Simulation summary

| crystal | symmetry | case | method | remark | result | experimental value |
|---|---|---|---|---|---|---|
| RbMg(CO3)F | P-62m | (10-11) surface | r2SCAN meta-GGA | - | γ$_{surf}$ 0.69 J m-2 | - |
| tetragonal Ag$_6$GeO$_4$(SO$_4$) | I4$_1$/amd, no. 141 | - | r²SCANh | - | theoretical min. direct gap 0.68 eV; theoretical band-gap energy (incl. SOC) 0.68 eV; crystallographic density D$_x$ 6.54 g/cc; formation energy ΔE$_{cp}$ relative to the most competing phases -13 meV/atom | - |
| cubic LaNi$_4$Pt (111) | F-43m, no. 216 | - | r2SCAN meta-GGA | - | γ$_{surf}$ 1.15 J m-2 | - |
| triclinic FeZn$_{15}$Sn$_{16}$Sb$_{16}$As$_{16}$ | P1, no. 1 | - | r²SCAN+rVV10 | - | crystallographic density D$_x$ 5.67 g/cc; formation energy ΔE$_{cp}$ relative to the most competing phases 26 meV/atom; energy of cohesion 2.94 eV per atom; total density of states (TDOS) at E$_F$ 0.00 per eV per atom | - |
| orthorhombic Pd$_3$Sn$_2$ (100) | Ibam, no. 72 | - | the study of adsorption in HSE06+D4 (starting from r²SCAN's structures) | - | energy of adsorption of CO from the D4-corrected HSE06 hybrid functional -1.767 eV | - |
| PdCuZn3 | Pnma | - | r2SCAN meta-GGA | - | cell volume per atom 13.4 Å³ per atom | - |
| cubic CaLuIr$_4$ | F-43m, no. 216 | - | r2SCAN meta-GGA | - | degree of current spin polarization (negative when minority-spin dominated) 0.00 %; smallest unscreened plasma frequency for any polarisation direction 3.63 eV; ħω_p (largest principal component) 3.63 eV; ρλ 13.4 10⁻¹⁶ Ω m²; (ρλ)_min (best transport axis) 13.4 10⁻¹⁶ Ω m²; ρλ figure of merit along the least favorable axis 13.4 10⁻¹⁶ Ω m² | - |
| orthorhombic BaYCuTe$_3$ | Cmcm, no. 63 | - | r2SCAN meta-GGA | another defect is cheaper | minimum anti-site pair energy 2.01 eV | - |
| orthorhombic Na$_2$BeSiO$_4$ | Pca2$_1$, no. 29 | - | r2SCAN meta-GGA | - | cell volume per atom 10.4 Å³ per atom | volume = 10.51 Å³/atom (diffraction) |
| triclinic Sr$_{14}$Fe$_{14}$O$_{39}$ | P1, no. 1 | - | r²SCAN+U | - | cell volume per atom 12.2 Å³ per atom | - |
| tetragonal Cu$_{24}$PdTi$_4$Mo$_3$Se$_{32}$ | I-42m, no. 121 | - | r2SCAN meta-GGA | - | crystallographic density D$_x$ 5.48 g/cc; formation energy ΔE$_{cp}$ relative to the most competing phases 15 meV/atom; energy of cohesion 3.85 eV per atom; total density of states (TDOS) at E$_F$ 0.22 per eV per atom | - |
| orthorhombic ordered GeSe$_{0.5}$S$_{0.5}$ | Pmc2$_1$, no. 26 | - | r²SCAN+rVV10 | - | rigidity modulus 22 GPa; Young's modulus of elasticity 53 GPa | - |
| orthorhombic MgSn$_2$O$_5$ | Cmcm, no. 63 | neutral missing O atom (VO) | r2SCAN meta-GGA | - | vacancy-induced change in total magnetic moment 0.00 Bohr magnetons | - |
| orthorhombic NiIrO$_4$ | Cmmm, no. 65 | - | r2SCAN meta-GGA | - | elongation of the equilibrium crystal habit 1.09; equilibrium crystal shape (ECS) flatness 1.73; percentage area of the main crystallographic form in the equilibrium habit 41 %; weighted surface energy γ̄ (Wulff shape) 1.194 J m-2; E$_f$ of a 5 nm nanoparticle -0.854 eV per atom | - |
| orthorhombic Nb$_2$B$_3$ (111) | Cmcm, no. 63 | - | r2SCAN meta-GGA | - | γ$_{surf}$ 2.69 J m-2 | - |
| β-NaMnO$_2$ | - | - | r²SCAN+U | - | maximum local moment m$_{max}$ 3.31 Bohr magnetons; magnetization 0.00 T; energy change from FM to the most stable non-FM ordering -75 meV per magnetic atom | NaMnO2 (C2/m): ordered moment = 2.92 μB (for Mn, neutron powder diffraction) |